DFT results

Hf4Co3Al16 (space group P4/mmm) was studied in r2SCAN meta-GGA, where its nearest-neighbour Co–Al distance equals 2.27 Å, its Al–Al nearest-neighbor distance equals 2.57 Å and its nearest-neighbour Hf–Al distance equals 2.89 Å.
Within r2SCAN+U, CuIn₂F₈ (space group C2/m) is found to have a nearest-neighbour Cu–F distance of 1.85 Å and a nearest-neighbour In–F distance of 2.06 Å.
As measured, SrIBr (Pnma) has an optical gap of 5.7 eV (78 K). SrIBr (space group C2/m) was studied in r2SCAN meta-GGA, where its r²SCAN energy gap without spin-orbit interaction equals 4.57 eV.
Ag₃Cl₃F (space group Cmcm) was studied in r2SCAN+rVV10, where its EFG Vzz (F) equals 12.3 ×10²¹ V/m² and its quadrupole asymmetry parameter for fluorine equals 0.53.
Within r2SCAN+rVV10, C₁₅H₁₂N₂O₃ (space group P2₁) is found to have a compression modulus of 11 GPa.
Cu₂MgSnTe₄ (space group Pmn2₁) was studied in r2SCAN+rVV10, where its EFG Vzz (Cu) equals -1.43 ×10²¹ V/m², its quadrupole asymmetry parameter for copper equals 0.57, its magnitude of e²qQ/h at the Cu site equals 7.62 MHz, its highest nuclear quadrupole resonance frequency of copper equals 4.01 MHz, its EFG Vzz (Mg) equals -0.135 ×10²¹ V/m² and its quadrupole asymmetry parameter for magnesium equals 0.61.
BaAuGe (space group P2₁3) was studied in r2SCAN meta-GGA, where its wavelength of the dip in R(λ) equals 480 nm and its reflectivity at the dip wavelength equals 34 %.
Within r2SCAN meta-GGA, W₂RhPt₅ (space group Amm2) is found to have a heat of formation of -0.24 eV per atom.
Rb₂TlSbO₄ (space group I4̄) was studied in HSE06 hybrid DFT, where its theoretical direct band gap equals 3.88 eV, its theoretical Eg^SOC equals 3.57 eV and its theoretical Eg^dir (with SOC) equals 3.76 eV.
Within r2SCAN meta-GGA, K₂ScSi₄O₁₀F (space group I4/m) is found to have a nearest-neighbour Si–O distance of 1.58 Å, a nearest-neighbour Sc–F distance of 2.00 Å and a nearest-neighbour K–O distance of 2.80 Å.
AgTa₄S₈ (space group P6₃/mmc) was studied in r2SCAN meta-GGA, where its hyperbolic bandwidth equals 0.00 eV and its average interband dielectric loss factor ε″ over the 800–2500 nm band equals 7.0.
SrPt₂ZnSi₂ (space group P3̄m1) was studied in r2SCAN meta-GGA, where its Sr 4d projected DOS at the Fermi level (states/eV per Sr atom) equals 0.29, its Pt 5d projected DOS at the Fermi level (states/eV per Pt atom) equals 0.18, its Zn 3d projected DOS at the Fermi level (states/eV per Zn atom) equals 0.015 and its Si 3p projected DOS at the Fermi level (states/eV per Si atom) equals 0.34.
RhPd (space group P3m1) was studied in r2SCAN meta-GGA, where its density of states at the Fermi level equals 1.57 per eV per atom.
Within r2SCAN meta-GGA, RaPb₂BrF₅ (space group P4/nmm) is found to have a density of states effective mass for electrons of 0.49 m0, a Nc at 300 K of 8.7e+18 cm⁻³, an energy separation to the next conduction band of 1.06 eV, an effective hole mass of 2.3 m0, a m*_DOS,h of 5.5 m0 and a 300 K effective density of valence-band states NV of 3.3e+20 cm⁻³.
Within r2SCAN meta-GGA, the 99Ru Mössbauer effect in FeRu₅ (space group Amm2) is found to have a ⟨δ⟩ relative to Ru metal of 0.04 mm/s.
Nb2Co3B2 (space group C2/m) was studied in r2SCAN meta-GGA, where its G equals 154 GPa, its E equals 381 GPa, its Poisson coefficient equals 0.24, its calculated density equals 8.37 g/cm3, its B equals 246 GPa and its universal anisotropy index A^U equals 0.43.
Within r2SCAN+rVV10, Ag₂MgCl₆ (space group P2₁/c) is found to have a nearest-neighbour Mg–Cl distance of 2.43 Å and a nearest-neighbour Ag–Cl distance of 2.44 Å.
Within r2SCAN meta-GGA, Ba2Cu2Te4O11Br2 (space group P-1) is found to have a nearest-neighbour Te–O distance of 1.87 Å, a nearest-neighbour Cu–O distance of 1.94 Å, a nearest-neighbour Ba–O distance of 2.86 Å and a nearest-neighbour Cu–Br distance of 3.25 Å.
Ti₂RuZn (space group P4/mmm) was studied in r2SCAN meta-GGA, where its EFG Vzz (Ti) equals -3.16 ×10²¹ V/m², its quadrupole asymmetry parameter for titanium equals 0.98, its magnitude of e²qQ/h at the Ti site equals 18.9 MHz, its highest nuclear quadrupole resonance frequency of titanium equals 3.62 MHz, its EFG Vzz (Ru) equals 0.01 ×10²¹ V/m² and its EFG Vzz (Zn) equals 0.20 ×10²¹ V/m².
mu-Mo₆Co₇ was studied in r2SCAN meta-GGA, where its unscreened Drude ħω_p equals 2.77 eV, its unscreened plasma energy (minimum over polarisation directions) equals 2.60 eV, its lowest plasmon energy ħω_pl equals 10.16 eV, its localized surface plasmon resonance quality factor −ε1/ε2 at 633 nm equals 0.25, its solar absorptance of an opaque sample equals 33 % and its visible light transmittance of a 10 nm film equals 16 %.
Cs₂AgHgCl₆ (space group I4/mmm) was studied in r2SCAN+rVV10, where its electron mass m* in the basal (ab) plane equals 1.6 m0 and its effective electron mass in the c direction equals 0.86 m0.
Within r2SCAN meta-GGA, the 121Sb Mössbauer effect in LaSbO₄ (space group P2₁/c) is found to have a Sb isomer shift relative to InSb of 7.99 mm/s, a Sb quadrupole interaction eQV_zz of -1.61 mm/s, an EFG Vzz (Sb) of 3.67 ×10²¹ V/m² and a quadrupole asymmetry parameter for antimony of 0.82.
NiIrO₄ (space group I4₁md) was studied in r2SCAN+U, where its heat of formation equals -0.99 eV per atom.
Hf (space group P6₃/mmc) was studied in r2SCAN meta-GGA, where its interband part of Im ε(ω) at a photon energy of 0.5 eV equals 68, its interband part of Im ε(ω) at a photon energy of 0.75 eV equals 56, its interband part of Im ε(ω) at a photon energy of 1 eV equals 35, its interband part of Im ε(ω) at a photon energy of 1.25 eV equals 29, its interband part of Im ε(ω) at a photon energy of 1.5 eV equals 24 and its interband part of Im ε(ω) at a photon energy of 2 eV equals 13.